DFT results

We ran r²SCAN+rVV10 on CaInP (space group P4/nmm) and found that its net spin moment is 0.00 Bohr magnetons per atom.
When LaP3O9 (space group C222_1) is calculated with HSE, the net spin moment is 0.00 Bohr magnetons per atom.
When MgBe2P2 (space group P-3m1) is calculated with r²SCAN, the net spin moment is 0.00 Bohr magnetons per atom.
We ran r²SCAN on NaSrB12 (space group Fm-3m) and found that its net spin moment is 0.00 Bohr magnetons per atom.
When Na4PbO4 (space group Cmcm) is calculated with r²SCAN, the net spin moment is 0.00 Bohr magnetons per atom.
We ran PBE0 on Ba2Sn3O8 (space group C2/m) and found that its net spin moment is 0.00 Bohr magnetons per atom.
We ran r²SCAN+rVV10 on Al4SiC4 (space group Pnma) and found that its net spin moment is 0.00 Bohr magnetons per atom.
When Ti2NbSn (space group Fm-3m) is calculated with GGA-PBEsol, the net spin moment is 0.00 Bohr magnetons per atom.
We ran r²SCAN on Ca12MgZn5 (space group Immm) and found that its net spin moment is 0.00 Bohr magnetons per atom.
When CuPt-ordered GaAlAs2 (space group R3m) is calculated with r²SCANh, the net spin moment is 0.00 Bohr magnetons per atom.
We ran r²SCAN+rVV10 on Ca3WO6 (space group R-3) and found that its net spin moment is 0.00 Bohr magnetons per atom.
When ordered inverse spinel Zn2TiO4 is calculated with r²SCAN+rVV10, the net spin moment is 0.00 Bohr magnetons per atom.
We ran r²SCAN on Mg2Ga4Si5O18 (space group Cccm) and found that its net spin moment is 0.00 Bohr magnetons per atom.
We ran r²SCAN+U on AlCrCl6 (space group C2) (remark: the magnetic order is undecided) and found that its net spin moment is 0.38 Bohr magnetons per atom.
When Pd4Cu (space group I4/mmm) is calculated with GGA-PBEsol, the net spin moment is 0.00 Bohr magnetons per atom.
When Ca3FeGe2O8 (space group Pmc2_1) is calculated with r²SCAN+U (remark: the magnetic order is undecided), the net spin moment is 0.29 Bohr magnetons per atom.
We ran r²SCAN on Pd5SnTe2 (space group I4/mmm) and found that its net spin moment is 0.00 Bohr magnetons per atom.
When WPt5P (space group P4/mmm) is calculated with r²SCAN (remark: the magnetic order is undecided), the net spin moment is 0.00 Bohr magnetons per atom.
When PrLuO3 perovskite is calculated with r²SCAN (remark: 4f moments left out), the net spin moment is 0.00 Bohr magnetons per atom.
We ran r²SCAN on MnFe4SiB2 (space group I4/mcm) and found that its net spin moment is 1.38 Bohr magnetons per atom. Measurements on MnFe4SiB2 (alloy, tetragonal Cr5B3 type, I4/mcm) find a saturation moment per atom of 1.065 μB (5 K, SQUID magnetometry).
When Pr6OsO12 (space group R-3) is calculated with r²SCAN (remark: 4f moments left out; the magnetic order is undecided), the net spin moment is 0.11 Bohr magnetons per atom.
We ran r²SCAN on NaAgGa2O4 (space group P-3m1) and found that its net spin moment is 0.00 Bohr magnetons per atom.
We ran r²SCAN on KScMo2O8 (space group P-3m1) and found that its net spin moment is 0.00 Bohr magnetons per atom.
We ran r²SCAN+rVV10 on RbAgZrS3 (space group Cmcm) and found that its net spin moment is 0.00 Bohr magnetons per atom.